- triclinic MnRhF₆ in #2: r2SCAN+U highest magnetic moment on any atom 3.40 μ_B, magnetisation μ0M 0.00 T
- rhombohedral RbCo₂O₃(TeO₃) in #146: r2SCAN+rVV10 (remark: the magnetic order is undecided) highest magnetic moment on any atom 2.77 μ_B, magnetisation μ0M 0.00 T, energy gain of the FM state over the most stable alternative spin configuration 0.0 meV per magnetic atom
- orthorhombic HoMn₆GaGe₅ in #35: DFT (r2SCAN) (remark: 4f moments left out) highest magnetic moment on any atom 3.21 μ_B, magnetisation μ0M 0.00 T, absolute spin polarisation at the Fermi level 0.0 %, energy gain of the FM state over the most stable alternative spin configuration -32 meV per magnetic atom
- Y3Fe9Co2B4 in P6/mmm: DFT (r2SCAN) highest magnetic moment on any atom 2.51 μ_B, magnetisation μ0M 0.57 T, absolute spin polarisation at the Fermi level 53 %, energy gain of the FM state over the most stable alternative spin configuration -35 meV per magnetic atom
- tetragonal Tl₃Co₄F₁₃ in #139: DFT (r2SCAN) highest magnetic moment on any atom 2.85 μ_B, magnetisation μ0M 0.00 T, energy gain of the FM state over the most stable alternative spin configuration -96 meV per magnetic atom
- Cs3FeO4 in Cmm2: r2SCAN+U (remark: the magnetic order is undecided) highest magnetic moment on any atom 2.28 μ_B, magnetisation μ0M 0.09 T, energy gain of the FM state over the most stable alternative spin configuration 0.0 meV per magnetic atom
- hexagonal TiZn₂ in #191: DFT (r2SCAN) highest magnetic moment on any atom 0.58 μ_B, magnetisation μ0M 0.00 T, absolute spin polarisation at the Fermi level 0.0 %, energy gain of the FM state over the most stable alternative spin configuration -12 meV per magnetic atom
- triclinic Li₁₀CuO₄(O₂)₂ in #1: DFT (r2SCAN) highest magnetic moment on any atom 0.57 μ_B, magnetisation μ0M 0.00 T, energy gain of the FM state over the most stable alternative spin configuration -50.3 meV per magnetic atom
- double perovskite La2FeCrO6 in R-3: DFT-PBE highest magnetic moment on any atom 3.63 μ_B, magnetisation μ0M 0.19 T, energy gain of the FM state over the most stable alternative spin configuration -145 meV per magnetic atom
- trigonal Ac₂NiCoO₆ in #164: r2SCAN+U highest magnetic moment on any atom 1.61 μ_B, magnetisation μ0M 0.29 T, energy gain of the FM state over the most stable alternative spin configuration 10 meV per magnetic atom
- cubic KBaFeH₆ in #216: DFT (r2SCAN) (remark: the magnetic order is undecided) highest magnetic moment on any atom 0.89 μ_B, magnetisation μ0M 0.10 T, absolute spin polarisation at the Fermi level 100 %, energy gain of the FM state over the most stable alternative spin configuration 1 meV per magnetic atom
- rhombohedral Sr₄FeOS₄ in #166: DFT (r2SCAN) highest magnetic moment on any atom 2.84 μ_B, magnetisation μ0M 0.00 T, energy gain of the FM state over the most stable alternative spin configuration -6 meV per magnetic atom
- orthorhombic SrPrNiO₄ in #65: DFT (r2SCAN) (remark: 4f moments left out) highest magnetic moment on any atom 1.31 μ_B, magnetisation μ0M 0.00 T, energy gain of the FM state over the most stable alternative spin configuration -76 meV per magnetic atom
- tetragonal Sr₂CoFeO₆ in #139: r2SCAN+U highest magnetic moment on any atom 3.29 μ_B, magnetisation μ0M 0.72 T, absolute spin polarisation at the Fermi level 64 % [measured: SrFe0.5Co0.5O3 (alloy, Pm-3m): saturation moment per atom 0.604 μB]
- triclinic BaCaCo₄O₇ in #1: r2SCAN+U highest magnetic moment on any atom 2.75 μ_B, magnetisation μ0M 0.00 T, energy gain of the FM state over the most stable alternative spin configuration -79 meV per magnetic atom
- tetragonal Mn₃Pd₂F₁₀ in #136: r2SCAN+U highest magnetic moment on any atom 4.22 μ_B, magnetisation μ0M 0.00 T, energy gain of the FM state over the most stable alternative spin configuration -73 meV per magnetic atom
- RbAgMn3Se4 in P2: r2SCAN+rVV10 highest magnetic moment on any atom 4.21 μ_B, magnetisation μ0M 0.23 T, energy gain of the FM state over the most stable alternative spin configuration -306 meV per magnetic atom
- monoclinic ReOCl₃ in #12: r2SCAN+rVV10 (remark: the magnetic order is undecided) highest magnetic moment on any atom 0.09 μ_B, magnetisation μ0M 0.03 T, absolute spin polarisation at the Fermi level 10 %, energy gain of the FM state over the most stable alternative spin configuration 2 meV per magnetic atom
- cubic Ba₃EuTe₄ in #221: DFT-PBE highest magnetic moment on any atom 6.94 μ_B, magnetisation μ0M 0.00 T, energy gain of the FM state over the most stable alternative spin configuration -1 meV per magnetic atom
- rhombohedral NiRhF₆ in #148: DFT (r2SCAN) highest magnetic moment on any atom 1.77 μ_B, magnetisation μ0M 0.37 T, energy gain of the FM state over the most stable alternative spin configuration 12 meV per magnetic atom
- MnPdPt2 in P4/mmm: r2SCAN+rVV10 highest magnetic moment on any atom 4.06 μ_B, magnetisation μ0M 0.94 T, absolute spin polarisation at the Fermi level 4 %, energy gain of the FM state over the most stable alternative spin configuration 27 meV per magnetic atom
- monoclinic FeOCl·H₂O in #4: DFT-PBE highest magnetic moment on any atom 3.25 μ_B, magnetisation μ0M 0.00 T, energy gain of the FM state over the most stable alternative spin configuration -430 meV per magnetic atom
- tetragonal LiV₄O₈ in #119: r2SCAN+U (remark: the magnetic order is undecided) highest magnetic moment on any atom 1.05 μ_B, magnetisation μ0M 0.00 T, energy gain of the FM state over the most stable alternative spin configuration 0.0 meV per magnetic atom
- rhombohedral V₂AlB₆ in #166: DFT (r2SCAN) highest magnetic moment on any atom 0.85 μ_B, magnetisation μ0M 0.00 T, absolute spin polarisation at the Fermi level 0.0 %, energy gain of the FM state over the most stable alternative spin configuration -49 meV per magnetic atom
- Ti3SnH in Pm-3m: DFT (r2SCAN) (remark: the magnetic order is undecided) highest magnetic moment on any atom 0.26 μ_B, magnetisation μ0M 0.00 T, absolute spin polarisation at the Fermi level 0.0 %, energy gain of the FM state over the most stable alternative spin configuration -3 meV per magnetic atom
- Mg5Ni2O8 in Immm: DFT (r2SCAN) highest magnetic moment on any atom 1.65 μ_B, magnetisation μ0M 0.00 T, energy gain of the FM state over the most stable alternative spin configuration -6 meV per magnetic atom
- GdBS3 in P-1: DFT (r2SCAN) highest magnetic moment on any atom 6.99 μ_B, magnetisation μ0M 0.77 T, energy gain of the FM state over the most stable alternative spin configuration 1 meV per magnetic atom
- rhombohedral Ga₂CrSbTe₃ in #160: r2SCAN+rVV10 (remark: the magnetic order is undecided) highest magnetic moment on any atom 3.24 μ_B, magnetisation μ0M 0.18 T, energy gain of the FM state over the most stable alternative spin configuration -0.2 meV per magnetic atom
- monoclinic TcO(SeO₃) in #11: r2SCAN+rVV10 highest magnetic moment on any atom 1.57 μ_B, magnetisation μ0M 0.00 T, energy gain of the FM state over the most stable alternative spin configuration -73 meV per magnetic atom
- tetragonal LaZrGe in #139: DFT (r2SCAN) highest magnetic moment on any atom 0.52 μ_B, magnetisation μ0M 0.24 T, absolute spin polarisation at the Fermi level 16 %, energy gain of the FM state over the most stable alternative spin configuration 20 meV per magnetic atom
- cubic Y₃MnN in #221: DFT (r2SCAN) highest magnetic moment on any atom 4.78 μ_B, magnetisation μ0M 0.51 T, absolute spin polarisation at the Fermi level 71 %, energy gain of the FM state over the most stable alternative spin configuration 75.9 meV per magnetic atom
- monoclinic CsCoCl₄ in #14: r2SCAN+U+rVV10 highest magnetic moment on any atom 2.13 μ_B, magnetisation μ0M 0.14 T, energy gain of the FM state over the most stable alternative spin configuration 2 meV per magnetic atom